Calculated properties

r²SCAN+D3(BJ)-ATM run on NaLi2PBr6 (R-3) finished: atomic volume = 25.4 Å^3/atom
LDA run on Pb4GeS4Se (R3m) finished: atomic volume = 23.8 Å^3/atom
PET-OMat-S (machine-learned potential) run on Fe2CoIr6 (P-31m), biaxially strained by +1.5% in the (0001) plane finished: atomic volume = 14.0 Å^3/atom
r²SCAN run on CaC2N2Se2 (C2/c) finished: atomic volume = 18.9 Å^3/atom
r²SCAN+SOC run on RbBa2AgBr6 (R3) finished: atomic volume = 39.9 Å^3/atom
BEEF-vdW run on TiMoCN (P-6) finished: atomic volume = 11.0 Å^3/atom
HSE06 run on LaHgHfAs3 (P21/m) finished: atomic volume = 23.4 Å^3/atom
PBEsol run on Sr2Au (Pnnm) finished: atomic volume = 39.8 Å^3/atom
PBEsol run on In3GaAsPSb2 (Cm), biaxially strained by -0.5% in the (001) plane finished: atomic volume = 28.9 Å^3/atom
PBEsol run on InSb-I, P = 2 GPa finished: atomic volume = 33.3 Å^3/atom; vs observed: InSb (F-43m) at ambient pressure: volume 34.12 Å³/atom (diffraction)
PBEsol run on theta-Al2O3 (C2/m), [100] axis strained uniaxially by +0.8% finished: atomic volume = 9.5 Å^3/atom; vs observed: unstrained Al2O3 (C2/m): volume 9.37 Å³/atom (diffraction)
rVV10 run on ZrP2O6F2 (P-3m1), biaxially strained by +3% in the (0001) plane finished: atomic volume = 13.7 Å^3/atom